When C10H4F2O2Te [Pnma] is calculated with r²SCANh, the calculated smallest direct gap is 3.653 eV.
When Sr2HfPtO6 [Fm-3m] (pressurized to 5 GPa) is calculated with hybrid DFT (HSE06), the calculated smallest direct gap is 3.872 eV and the median energy of the optical transitions is 9.371 eV.
When MoSSe [Cm] is calculated with HSE06+D3(BJ), the calculated smallest direct gap is 2.009 eV.
When PtS [P4_2/mmc] (-1.5% (001) biaxial strain) is calculated with rSCAN, the calculated smallest direct gap is 0.668 eV. As measured, unstrained PtS (P42/mmc) has an optical gap of 0.8 eV (298 K).
When YAlGeO5 [Pbam] (+4.5% (010) biaxial strain) is calculated with hybrid DFT (HSE06), the calculated smallest direct gap is 5.542 eV.
When Rb3Cs3Cd6AsP5 [P31m] ([1-100] axis strained uniaxially by -2.25%) is calculated with revPBE0, the calculated smallest direct gap is 1.474 eV.
We ran DFT (r2SCAN) on TeI4 [I4_1/amd] ([001] axis strained uniaxially by +2.25%) and found that its calculated smallest direct gap is 1.862 eV.
We ran DD-PBE0 on C6N4 [P2_1/c] and found that its calculated smallest direct gap is 4.916 eV.
We ran B3PW91 on stannite-type Cu2CdSnTe4 (-1.2% (110) biaxial strain) and found that its calculated smallest direct gap is 0.916 eV.
We ran optPBE-vdW on ordered Ga0.625Al0.375Sb [Amm2] and found that its calculated smallest direct gap is 0.403 eV.
We ran HSE12 on B1 AlN (-3% [110] uniaxial strain, lateral dimensions fixed) and found that its calculated smallest direct gap is 8.264 eV, its hole mass (harmonic mean over directions) is 0.592 m_e, its energy relative to the unstrained cell is 16.88 meV/atom and its uniaxial stress, positive in tension is -22.71 GPa. In experiments on AlN (F-43m), the smallest direct gap is 5.93 eV (film, spectroscopic ellipsometry).
We ran hybrid DFT (HSE06) on Sc2InGaO6 [R3] (+0.75% uniaxial strain along [11-20]) and found that its calculated smallest direct gap is 4.871 eV.